Simulation summary

AgTeF6 (space group Fm-3m); PBEsol+D3(BJ); density of states within about 0.4 eV of the Fermi energy: 0.160 states/eV per atom
HfPt2S3Se3 (space group Cm), sheet, 1 layer; rVV10; cleaving energy: 0.44 J/m2
Ba3SnS4 (space group Pmm2), neutral S vacancy (next to 5 Ba and 1 Sn), 32-atom cell, from the pure elements; r²SCAN; defect formation enthalpy ΔHf: 3.97 eV
SnGeS3 (space group P21/c); rev-vdW-DF2; harmonic average of the effective mass of holes over crystal directions: 0.783 m_e
GeSSe (space group Pmm2), 2D slab, 3 layers thick; HISS; theoretical smallest direct gap: 1.080 eV
MoIr5 intermetallic (space group C2/m), (010) surface, film 5.8 angstroms in thickness; PBEsol; density of states within about 0.2 eV of the Fermi energy: 1.157 states/eV per atom
Zn4AuP7 (zinc gold phosphide) (space group P1), two solute atoms far from each other; r²SCAN; a-axis length: 7.240 Å; lattice parameter b: 7.897 Å; c lattice constant: 8.861 Å; minimum distance between the two gold atoms: 4.058 Å
TaNb14Mo (space group P4/mmm), neutral Nb vacancy (site 3 of 5), 32-atom cell, from the pure elements; r2SCAN+SOC (remark: doubtful: it includes the strain energy of another functional's geometry); defect formation enthalpy ΔHf: 2.84 eV
WTiO4 (tungsten titanium oxide) (space group P21); r²SCAN; ΔHf: -2.56 eV atom⁻¹
ZrBr2I2 (space group P-1); DD-r2SCANH; theoretical largest energy gap near the Fermi level: 3.753 eV; theoretical occupied-unoccupied gap: 3.753 eV
La3Cu (space group Imm2); HSE06; theoretical band gap: 0.00 eV
HfSiO4 (space group I41/amd), Au at the Si position, site fraction 1/6; vdW-DF-C09; net spin magnetic moment per cell: 1 μ_B; maximum local spin moment: 0.278 μ_B
CoGa2Al6 (space group Immm), (001) surface, 12.4 Å film; PBEsol; density of states within about 0.2 eV of the Fermi energy: 0.422 states/eV per atom
AgAlTe2 (space group I-42d); DD-RSH-CAM; theoretical largest energy gap near the Fermi level: 2.340 eV; theoretical occupied-unoccupied gap: 2.340 eV; vs experimental value: band gap = 2.3 eV
VWB4 (space group Pmmm); HSE06; density of states within about 0.4 eV of the Fermi energy: 0.342 states/eV per atom
Hf5TiN5 (space group C2/m); r²SCAN; volume: 12.3 Å³ per atom